Crystal & Space group & System & Method & Remark & Result & experimental value \\
\hline
LiPd4AgAl2 & R-3m & Cd substituting for Al, 25% Cd & DFT (PBEsol) & doubtful & near-Fermi-level density of states (DOS, window half-width ≈ 0.4 eV) 0.346 states/eV per atom & - \\
S-phase MgCuAl2 & - & lithium at the copper position (Li(Cu)), 12.5% Li doping & DFT (PBEsol) & - & near-Fermi-level density of states (DOS, window half-width ≈ 0.4 eV) 0.277 states/eV per atom & - \\
CaBe2Ge2-type LaNi2As2 & - & - & AM05 & - & near-Fermi-level density of states (DOS, window half-width ≈ 0.4 eV) 0.465 states/eV per atom & - \\
monoclinic intermetallic CuAl7 & C2/m, no. 12 & neutral aluminum-site vacancy (V(Al)) (site 4 of 4), calculated in a cell of 24 atoms & DFT (r2SCAN) & - & near-Fermi-level density of states (DOS, window half-width ≈ 0.4 eV) 0.381 states/eV per atom & - \\
hexagonal Mo2CrN3 (molybdenum chromium nitride) & P-6m2, no. 187 & - & DFT (r2SCAN) & - & near-Fermi-level density of states (DOS, window half-width ≈ 0.4 eV) 0.653 states/eV per atom & - \\
PdSi & P213 & Ga substituting for Si, 1 in 16 & optB88-vdW & - & near-Fermi-level density of states (DOS, window half-width ≈ 0.4 eV) 0.358 states/eV per atom & - \\
cubic Sn3SiGe4 & P-43m, no. 215 & boron at the tin position (B(Sn)), substituted fraction x = 1/12 & DFT-LDA & doubtful & near-Fermi-level density of states (DOS, window half-width ≈ 0.4 eV) 0.126 states/eV per atom & - \\
bcc Fe & Im-3m, no. 229 & - & DFT (PBE) & - & near-Fermi-level density of states (DOS, window half-width ≈ 0.4 eV) 0.934 states/eV per atom; near-EF spin polarization 31.61 %; largest single-site spin moment (m_max) 2.183 μB; intraband plasma frequency ωp (isotropic average) 6.720 eV; directionally averaged resistivity–mean free path product 5.388 10⁻¹⁶ Ω m² & ordered moment 2.18 μB (for Fe, spin moment, 3d plus 4s, neutron diffraction), plasma energy 4.09 eV (Drude fit by eye to infrared optical constants) \\